| crystal | symmetry | system | theory | remark | result | observed |
|---|---|---|---|---|---|---|
| RbMn₃TaO₉ | P-6c2, No. 188 | - | r2SCAN | - | highest spin moment of any atom 2.870 μB | - |
| gaspéite (nickelous carbonate) | - | - | LDA | not the ground state | highest spin moment of any atom 1.566 μB | ordered moment = 1.9 μB (for Ni, at 4.5 K, by neutron diffraction, on a powder) |
| CoCuIr₄O₈ | F-43m, No. 216 | - | PBEsol | - | highest spin moment of any atom 2.240 μB | - |
| In₃MnFe₂O₉ | Cmcm, No. 63 | - | r2SCAN | - | highest spin moment of any atom 4.000 μB | - |
| K₂CuCl₄ | P4/mmm, No. 123 | lattice fixed to that of K₂PdCl₄ | PBEsol | - | highest spin moment of any atom 0.466 μB | - |
| Cs2KMnF6 | I4/mmm | - | PBE+U | - | highest spin moment of any atom 3.820 μB | - |
| dichromium tritelluride | P-31c, No. 163 | - | HSEsol | - | highest spin moment of any atom 3.399 μB | ordered moment = 2.1 μB (for Cr, neutron diffraction) |
| corundum divanadium trioxide | - | sheared by +1.5% between the [11-20] and [1-100] axes | PBE | - | highest spin moment of any atom 1.051 μB | unstrained V2O3 (R-3c): ordered moment = 1.2 μB (for V) |
| manganous sulfide | Cmc2₁, No. 36 | uniaxial [001] strain of -0.5% | vdW-DF-cx | - | highest spin moment of any atom 4.077 μB | unstrained MnS (α, Fm-3m): ordered moment = 5 μB (for Mn, low temperature, neutron diffraction) |
| Mo₂NiP | C2/m, No. 12 | - | PBE | - | highest spin moment of any atom 0.000 μB | - |
| LaFeSe₃ | R3m, No. 160 | - | PBE | doubtful | highest spin moment of any atom 2.839 μB | - |
| Rb₃MnF₆ | P-1, No. 2 | - | r2SCAN | - | highest spin moment of any atom 3.740 μB | - |
| Mn2Ge2O7 | C2/m | - | PBE+U | - | highest spin moment of any atom 3.920 μB | - |
| Ca₂Mg₂Fe₉O₁₇ | P1, No. 1 | - | r2SCAN | - | highest spin moment of any atom 4.070 μB | - |
| Li₂MgMn₃O₈ | R-3m, No. 166 | biaxial ε_∥ = -2.4%, (0001) plane | PBE | - | highest spin moment of any atom 2.759 μB; strain energy per atom 12.02 meV per atom; mean biaxial stress (tension positive) -7.814 GPa | unstrained Li2MgMn3O8 (cation-ordered cubic spinel, P4332): ordered moment = 3 μB (powder, for Mn, 1.8 K, SQUID magnetisation isotherm up to 7 T) |
| SnNiBr₄ | - | 2D sheet, lattice fixed to that of CoNiBr₄ | PBE | - | highest spin moment of any atom 1.306 μB | - |
| GdFeCo3B | P6/mmm | - | PBE+U | - | highest spin moment of any atom 7.010 μB | - |
| BaNi₄In₁₂ | Im-3, No. 204 | - | PBE | - | highest spin moment of any atom 0.000 μB | - |
| EuCu₄P₂ | P4₂/mnm, No. 136 | - | PBE+U | - | highest spin moment of any atom 6.660 μB | - |
| CdMnSb₂ | P4/nmm, No. 129 | - | PBEsol | - | highest spin moment of any atom 3.304 μB | - |
| bismuth iron oxide | R3c, No. 161 | opposite spins on successive (0001) layers | r2SCAN | - | highest spin moment of any atom 3.944 μB | BiFeO3 (R3c): ordered moment = 3.9 μB (for Fe, give or take 0.2, including the spin that spreads onto neighbouring oxygen, at 5 K, by inelastic neutron scattering, on a single crystal) |
| Ni | Fm-3m | spins alternating (111) planes | PBE | - | highest spin moment of any atom 0.000 μB | Ni (Fm-3m): ordered moment = 0.6 μB (for Ni, reduced to saturation at 0 K) |
| Ti₂NbVO₈ | Cm, No. 8 | - | r2SCAN | - | highest spin moment of any atom 1.508 μB | - |
| MnBi₂Se₂Te₂ | R3m, No. 160 | biaxial ε_∥ = -2%, (0001) plane | rev-vdW-DF2 | - | highest spin moment of any atom 4.174 μB; strain energy per atom 5.743 meV per atom; mean biaxial stress (tension positive) -1.591 GPa | - |
| rhodochrosite (MnCO3) | R-3c | - | PBEsol | - | highest spin moment of any atom 4.450 μB | ordered moment = 5 μB (calcite, for Mn) |
| Zr4CoP | P4/mcc | - | PBE | - | highest spin moment of any atom 0.000 μB | - |
| VCuBr2F | P2/m | - | LAK | - | highest spin moment of any atom 2.668 μB | - |
| Ni₂P₂S₃Se₃ | R3, No. 146 | - | optB88-vdW | - | highest spin moment of any atom 1.075 μB | - |
| K₄Mn₃O₆ | P-1, No. 2 | - | r2SCAN | - | highest spin moment of any atom 3.530 μB | - |
| MnPTe₃ | - | 2D sheet | HSE06 | - | highest spin moment of any atom 1.244 μB | - |
| Ta₁₁Nb₂Cr₆Fe₇ | R-3m, No. 166 | - | PBE | - | highest spin moment of any atom 1.630 μB | - |
| Cd₄MnS₅ | R3m, No. 160 | (0001) biaxial strain, ε_∥ = -3%, ε_⊥ = 0 | LDA+U | - | highest spin moment of any atom 4.421 μB | - |